SrAlSbTe4 [#4] by r2SCAN meta-GGA => net magnetization 0.00 μ_B/atom
CaZnMn2O4 [#65] by PBE+U => energy gain of the most stable altermagnetic configuration over the lowest non-altermagnetic one 3.0 meV per magnetic atom, avg. altermagnetic splitting ΔE_avg 0.047 eV, largest altermagnetic band splitting 0.24 eV
RbAg3Se2 [C2/m] by r2SCAN+rVV10 => calculated direct band gap 0.37 eV
NbRhGe [#62] by r2SCAN meta-GGA => D_calc 9.66 g/cm³, ΔE vs. competing phases -114 meV atom⁻¹, E_coh per atom 5.92 eV/atom, D(E_F) 0.20 per eV per atom
Nb2Br7F3 [#5] by vdW-DF-cx => ΔH_f -1.53 eV/atom
C7P2O3 [#143] by r2SCAN+rVV10 => D_calc 1.88 g/cm³, ΔE vs. competing phases 110 meV atom⁻¹, E_coh per atom 6.45 eV/atom, D(E_F) 0.01 per eV per atom
CrMo3N4 [#6] by r2SCAN meta-GGA => incompressibility 318 GPa
RbKPd [Fmmm] by r2SCAN meta-GGA => D_calc 3.51 g/cm³, E_coh per atom 1.75 eV/atom
Cr3V16O20 [#12] by r2SCAN+U => net magnetization 0.05 μ_B/atom
tantalum(IV) iodide (TaI4) [#36] by r2SCAN+rVV10 => V/N 36.4 Å3/atom
LaMgBeH7 [#76] by HSE06 hybrid DFT => calculated bandgap energy 3.63 eV
lutetium(III) fluoride (LuF3) [#62] by r2SCAN meta-GGA => net magnetization 0.00 μ_B/atom
Sc2Ir5AlB2 [#127] by r2SCAN meta-GGA => net magnetization 0.00 μ_B/atom
Zn2SnS4 [#121] by derived from the RPA on formation and cohesion (on PBEsol's orbitals) => ΔE_f per S atom (RPA) -1.31 eV
K2O [C2/m] by HSE06 hybrid DFT => calculated direct band gap 1.25 eV, D_calc 1.72 g/cm³, ΔE vs. competing phases 86 meV atom⁻¹; vs observed: K2O (CaF2 type, Fm-3m): density 2.32 g/cm³
WMoO6 [#2] by r2SCAN+U => net magnetization 0.00 μ_B/atom
Sr2Sb2O2S3 [#15] by r2SCAN meta-GGA => ΔH_f -1.72 eV/atom
Li2CaSiO4 [I-42m], compare: mixture by GGA-PBE => band-gap energy calculated with the Perdew–Burke–Ernzerhof functional 5.27 eV
NiMnF6 [#148] by r2SCAN+U => energy of antiparallel relative to parallel spins with identical cell and atomic positions 5.8 meV per magnetic atom, change in E_AFM − E_FM per 1% volume expansion 0.69 meV per magnetic atom, relative volume difference between parallel and antiparallel spin alignments (parallel minus antiparallel) 0.65 %, ratio of magnetic moment magnitudes, parallel to antiparallel spin order 1.01, unsigned change in the stabilisation energy of parallel over antiparallel spins under +1% volumetric strain 0.69 meV per magnetic atom, abs(ΔV/V) required for degeneracy of the parallel and antiparallel spin configurations 7.0 %
Cr5VS8 [F-43m], transition: Curie by r2SCAN linear response, Monte Carlo => Curie temperature from linear-response exchange parameters 604 K
As2OS2 [#8] by r2SCAN+rVV10 => net magnetization 0.00 μ_B/atom
Li2CrO3 [#15], gap: own, wavelength: 589, thickness: 500 by r2SCAN+U => calculated energy of the absorption threshold above the fundamental gap 0.39 eV, calculated E_P at the smallest direct gap 0.00 eV, index of refraction at 589 nm 2.24, birefringence (λ = 589 nm) 0.384
CrV4O6 [#1] by HSE06 hybrid DFT => V/N 10.0 Å3/atom
double perovskite barium ytterbium niobate by HSE06 hybrid DFT => calculated direct band gap 4.51 eV
CeMnSbO [#129] by r2SCAN meta-GGA => ΔH_f -1.96 eV/atom
AcRu2Ga2 [#139] by GGA-PBEsol => ΔH_f -0.37 eV/atom
KSc(CO3)2 [#148] by HSE06 hybrid DFT => V/N 13.1 Å3/atom
LaMnCuGe2 [#66] by r2SCAN meta-GGA => site magnetic moment (max.) 3.61 μ_B, magnetisation μ_0M 0.00 T, absolute DOS spin polarization at E_F 0.0 %, ferromagnetic stabilization energy relative to the lowest competing magnetic order -86 meV per magnetic atom
Cs2VO2(AsO4) [#11] by r2SCAN meta-GGA => ΔH_f -2.11 eV/atom
B2 lead monosulfide by r2SCAN meta-GGA => net magnetization 0.00 μ_B/atom
Hg2SnSe4 [#111] by r2SCAN+rVV10 => incompressibility 34 GPa
TiNiGa [#194], nonmagnetic calculation by r2SCAN meta-GGA => V/N 13.6 Å3/atom; vs observed: TiNiGa (P-62m): volume 14.08 Å³/atom (diffraction)